Computed values

LDA run on trigonal Ta2Nb3VC3 (P3m1, #156) finished: DOS near EF (about ±0.2 eV) = 0.412 states/eV per atom
LDA run on W2Mo2SSe7 (P3m1) finished: calculated VBM–CBM gap = 0.6 eV
LDA run on monoclinic La2CoRh2Ni (C2/m, #12), uniaxial strain ∥ [010]: +1.6% finished: DOS near EF (about ±0.2 eV) = 0.818 states/eV per atom
PBEsol run on cubic LiZrIrSi (F-43m, #216) finished: electron effective mass = 0.44 mₑ
HSE06+D3(BJ) run on triclinic Sb2SnSe5 (P1, #1) finished: calculated smallest valence-to-conduction band gap at the same k-point = 2.290 eV
DD-r2SCANH run on trigonal SrMg2P2O8 (P-3, #147) finished: calculated VBM–CBM gap = 9.2 eV
PBEsol run on Fe2Pd (Cmmm) finished: B0 = 192 GPa
PBEsol run on triclinic MgZnGeSeS3 (P1, #1) finished: static εr = 9
DD-RSH-CAM run on orthorhombic HZnOF (Pnma, #62) finished: calculated VBM–CBM gap = 7.7 eV; vs expt.: HZnOF (Pna21): optical gap = 3.25 eV (298 K, indirect transition assumed in Tauc analysis, UV-Vis Tauc plot)
r²SCAN run on orthorhombic RhPtNi2Cu4 (Fmm2, #42) finished: average distance between Rh and its 12 nearest neighbours = 2.595 Å
PET-OMat-S (machine-learned potential) run on half-Heusler TiRhSb finished: lowest zone-center optical phonon frequency (negative if imaginary) = 198.4 cm⁻¹, direction-averaged lattice contribution to the thermal conductivity at 300 K = 19.75 W/mK, κl,avg (300 K, no isotope scattering) = 20.04 W/mK
PBEsol run on tetragonal LaFeGe3 (I4mm, #107) finished: mean atomic volume = 18 Å3/atom; vs expt.: volume = 19.01 Å³/atom (295 K, diffraction)